crystal; symmetry; case; theory; E_form [eV atom⁻¹]; experiment
Ba₂Fe₂OS₂F₂; No. 139; -; DFT (r2SCAN); -2.36; -
Ba₂CrSbO₆; No. 194; -; DFT (r2SCAN); -2.52; -
Sc₅Sb₄Se; No. 71; -; DFT (r2SCAN); -1.25; -
Mg₃TeO₆; No. 148; -; hybrid DFT (HSE06); -2.18; -
SrLa4Pt4; Pnma; no spin; DFT (r2SCAN); -1.09; -
Mg₁₆Ga₈SbP₇N₃₂; No. 8; -; r2SCANh; -0.93; -
CuMnInSe₃ (copper manganese indium selenide); No. 8; -; r2SCAN+rVV10; -0.64; -
Hf4CuSi4; C2/m; -; DFT (r2SCAN); -0.79; -
UIrSi (uranium iridium silicide); No. 62; -; r2SCAN+rVV10; -0.81; -
HoPdGa₄ intermetallic; No. 63; -; BEEF-vdW; -0.53; -
Sc₂Ti₂O₇ (scandium titanium oxide); No. 227; -; r2SCAN+U; -3.51; -
Tl₂SiSe₃; No. 2; -; r2SCAN+rVV10; -0.55; -
PdTe4; Pmna; -; rev-vdW-DF2; -0.14; -
Mn₁₀Pb₃Si₃ (manganese lead silicide); No. 8; -; DFT (r2SCAN); 0.08; -
La₂Sn₂O₇ (lanthanum tin oxide); No. 14; -; DFT (r2SCAN); -2.62; La2Sn2O7 (Fd-3m): formation enthalpy -3091 kJ/mol (drop solution calorimetry with the oxides' enthalpies)
Na5H7Se4O18; P-1; -; DFT (r2SCAN); -1.20; -
Bi₃SbO₇; No. 2; -; DFT (r2SCAN); -1.42; -
CaNi₄B (calcium nickel boride); No. 191; -; DFT (PBEsol); -0.32; -
Hf₄B₃C₂; No. 63; -; r2SCAN+rVV10; -1.03; -
CdZnTe₂ (cadmium zinc telluride); No. 122; -; hybrid DFT (HSE06); -0.60; -
Sc₃Ni₂Al₄ intermetallic; No. 174; -; DFT (r2SCAN); -0.63; -
BaMn₂O₄ (barium manganese oxide); No. 57; -; r2SCAN+rVV10; -2.42; -
TmCuW₂O₈ (thulium copper tungsten oxide); No. 13; -; DFT (r2SCAN); -2.49; -
LiPt₇ intermetallic; No. 225; -; DFT (r2SCAN); -0.27; -